Simulation summary

ordered Hf₀.₅Ti₀.₅NiSi₂ (space group Pm, no. 6), under uniaxial strain of +2% in the [100] direction; DFT (PBEsol); calculated bandgap 0.00 eV
PbSi₃C₃Sn (space group P3m1, no. 156), using the GeSi₃C₃Sn cell parameters; DFT (PBE); average DOS within approximately ±0.2 eV of the Fermi level 0.385 states/eV per atom
NaMn₃Fe₄O₁₂ (space group Im3̄, no. 204); r2SCAN meta-GGA; largest local magnetic moment (spin contribution) 3.880 μ_B
Cu2O (space group Pn-3m), +2.4% biaxial strain in the (001) plane; DFT-LDA; mh* (harmonic average over directions) 0.394 m_e; E_strained − E_unstrained 1.835 meV per atom; average of the two in-plane principal stresses (tension taken as positive) 1.083 GPa; vs experiment: unstrained Cu2O (cuprite, Pn-3m): hole mass 0.58 m_e
ordered W₀.₂₅Mo₀.₇₅ (space group Cmmm, no. 65), under uniaxial strain of -1.5% in the [010] direction; DFT (PBEsol); frequency of the lowest Γ-point optical mode (negative values denote imaginary frequencies) 100.7 1/cm
WMo3S3Se5 (space group Pm); PBE+D3(BJ); ΔEf -0.77 eV/atom
Ba2Mn2Sb2O (space group P63/mmc); DFT (PBEsol) (remark: not the ground state); volumetric mass density 5.834 g/cm3; average nearest-neighbor distance 2.520 Å; a 4.644 Å; cell parameter along the c axis 19.63 Å; ⟨dNN⟩ (Sb site, 3-fold coordination) 2.768 Å; vs experiment: a = 4.703, c = 19.94 Å (295 K, powder X-ray diffraction)
wurtzite AlP; HSE06@PBE; calculated bandgap 2.67 eV; vs experiment: AlP (zincblende, F-43m): band gap 2.42 eV (300 K, indirect)
Fe₁₃Mn₃ (space group P4/mmm, no. 123), -1.5% (001) biaxial strain; DFT (PBEsol); average DOS within approximately ±0.4 eV of the Fermi level 1.140 states/eV per atom; degree of spin polarisation around EF 41.79 %; largest local magnetic moment (spin contribution) 2.235 μ_B; E_strained − E_unstrained 4.715 meV per atom; average of the two in-plane principal stresses (tension taken as positive) -4.258 GPa
AlWCo₆ (space group P4/mmm, no. 123); DFT-LDA; average DOS within approximately ±0.2 eV of the Fermi level 1.197 states/eV per atom; degree of spin polarisation around EF -16.34 %; largest local magnetic moment (spin contribution) 0.337 μ_B
Ga₅AlP₄As₂ (space group P3m1, no. 156), under uniaxial strain of +0.8% in the [112̄0] direction; DFT (PBE) (remark: doubtful); CBM effective mass 0.23 m_e
W₇Nb (space group P4̄m2, no. 115); DFT (PBEsol); ΔEf 0.08 eV/atom
ordered Cd₀.₅Zn₀.₅Se (space group P3m1, no. 156), +4.5% [11̄00]/[0001] shear strain; GLLB-SC; calculated bandgap 1.56 eV; vs experiment: unstrained Cd0.5Zn0.5Se (alloy, F-43m): band gap 2.1 eV (experimental value quoted from Adachi's 2009 compilation)
SiO2 (space group P6222), +3.6% shear strain between [0001] and [11-20]; DFT (PBEsol); E_strained − E_unstrained 0.984 meV per atom; σ_shear 0.973 GPa
cooperite (PtS), +1.5% (001) biaxial strain; GFN1-xTB (tight binding) (remark: doubtful: it relaxed to a cell whose proportions differ from the given one's by over 8%); frequency of the lowest Γ-point optical mode (negative values denote imaginary frequencies) 76.62 1/cm
Ge2Sb2Se2Te3 (space group Cm); DFT (PBEsol); ΔEf -0.11 eV/atom
MoNb₆N₇ (space group R3̄m, no. 166); PET-OMat-S (machine-learned potential); incompressibility 266 GPa
ordered Mg₀.₅Zn₀.₅O (space group Pmmn, no. 59), under biaxial strain of +2% in the (010) plane, other dimensions fixed; rigid-ion Morse (force field); E_strained − E_unstrained 8.934 meV per atom; average of the two in-plane principal stresses (tension taken as positive) 7.222 GPa
Co3NiSi8 (space group Cmmm), at 10 GPa; DFT (PBE); volume 12.4 Å3/atom
Sr₂SnTiO₆ (space group P4/mmm, no. 123); DFT (PBEsol); volumetric mass density 5.759 g/cm3; average nearest-neighbor distance 2.130 Å; a 5.622 Å; cell parameter along the c axis 3.994 Å; ⟨dNN⟩ (Sn site, 6-fold coordination) 2.025 Å
YSc₂Al₂Sb₅ (space group R3m, no. 160); MACE-MPA-0 (machine-learned potential); G_Hill 28.57 GPa; Hill Young's modulus EH 73.19 GPa; elastic modulus C11 85.69 GPa; elastic modulus C12 30.38 GPa; elastic modulus C13 43.75 GPa; elastic modulus C33 98.67 GPa
Hf₂WTiO₈ (space group Pm, no. 6), -0.8% (001) biaxial strain; DFT (PBEsol); average DOS within approximately ±0.4 eV of the Fermi level 0.372 states/eV per atom; largest local magnetic moment (spin contribution) 0.000 μ_B; E_strained − E_unstrained 1.117 meV per atom; average of the two in-plane principal stresses (tension taken as positive) -2.153 GPa
ordered PbS₀.₂Se₀.₈ (space group I4/mmm, no. 139); DFT (PBE); ΔEf -0.59 eV/atom
Sr₂CaMoO₆ (space group Fm3̄m, no. 225); DFT (PBEsol) (remark: without LO-TO splitting); top zone-centre optical mode 850 1/cm
L10 CoPd, +2% (001) biaxial strain; MACE-MPA-0 (machine-learned potential); E_strained − E_unstrained 6.740 meV per atom; average of the two in-plane principal stresses (tension taken as positive) 3.884 GPa
ordered CdS₀.₂Te₀.₈ (space group R3m, no. 160); DFT-LDA; ΔEf -0.39 eV/atom
GeSSe (space group P3m1, no. 156), under uniaxial strain of +1% in the [11̄00] direction; PET-MAD-S 1.6+D3(BJ) (machine-learned potential) (remark: without LO-TO splitting); top zone-centre optical mode 360 1/cm
ordered Al₂Mg₀.₅Zn₀.₅O₄ (space group F4̄3m, no. 216); DFT (PBE) (remark: doubtful); mh* (harmonic average over directions) 1.072 m_e
GeCuPF (space group P4/mmm); DFT (PBE) (remark: without LO-TO splitting); top zone-centre optical mode 400 1/cm
Y3Sc2AlN6 (space group P2/m); PET-OMat-S (machine-learned potential); G_Hill 105.9 GPa; Hill Young's modulus EH 260.7 GPa; VRH Poisson's ratio 0.231; longitudinal wave velocity of the polycrystalline aggregate 7.772 km/s; transverse sound velocity vt of the polycrystalline aggregate 4.599 km/s; θD from the mean sound velocity 646.3 K
HfSe₂ (space group P2₁/c, no. 14), -2% (100) biaxial strain; DFT (PBE) (remark: doubtful); mean high-frequency relative permittivity 13.78; directionally averaged long-wavelength refractive index 3.712; vs experiment: unstrained HfSe2 (CdI2 type, P-3m1): electronic permittivity 8.05 (in the basal plane, 298 K, infrared reflectance); unstrained HfSe2 (P-3m1): refractive index 2.84 (at 589 nm, only one index listed)
Ge₃Br₂I₄ (space group P3̄m1, no. 164), +2% (0001) biaxial strain; optB88-vdW; calculated bandgap 1.05 eV